formula  space group  case  measured  method  remark  magnetization M [Bohr magnetons per atom]
Mn3As  Pm-3n  -  -  HISS  -  2.6
MnMo7  P4/mmm  +1.6% biaxial strain in the (100) plane  -  DFT-r2SCAN  -  0.3
Ag14IrCo  Cmmm  -  -  DFT-PBEsol  -  0.1
CoMn2Ge  P4/mmm  (001) biaxial strain, ε = +3%  unstrained CoMn2Ge (F-43m): saturation moment per atom 0.7475 μB (polycrystal, 5 K, SQUID)  DFT-PBEsol  -  1.4
Pt8Co2Mn  C2/m  -  -  DFT-r2SCAN  -  0.9
NiPt5Fe6  Immm  -  -  DFT-PBEsol  -  1.6
MnRhCoGe  F-43m  -2% uniaxial strain along [111]  MnRhCoGe (LiMgPdSn-type (Y-type) cubic Heusler, F-43m): saturation moment per atom 1.225 μB (5 K, vibrating sample magnetometry up to 50 kOe)  DFT (LDA)  -  1.2
cubic VCaO3  Pm-3m  -  -  optB88-vdW  -  0.1
Ir2SrO6  P-31m  under uniaxial strain of +2.25% in the [0001] direction  -  TASK  -  0.2
FeRuMg2O6  R3  R3 site ordering, fraction of unlike pairs = 23%  -  rVV10  doubtful  0.4
Sn2ReMnNd2  P-4m2  -  -  DFT-PBEsol  doubtful  0.7
MnNi3  P63/mmc  -  MnNi3 (Pm-3m): saturation moment per atom 1.015 μB (ordered, annealed 3 weeks at 470 C, extrapolated to infinite field and 0 K, specific magnetization)  DFT-PBEsol  -  1.1